As measured, WS2 (3-layer polytype, R3m) has an optical gap of 1.7 eV (nanostructure, 2 layers, photoluminescence).
Q: What does r2SCAN+D3(BJ) give for a sheet of 3R-WS2 in R3m (1 layer)?
A: The theoretical electronic band gap is 1.97 eV.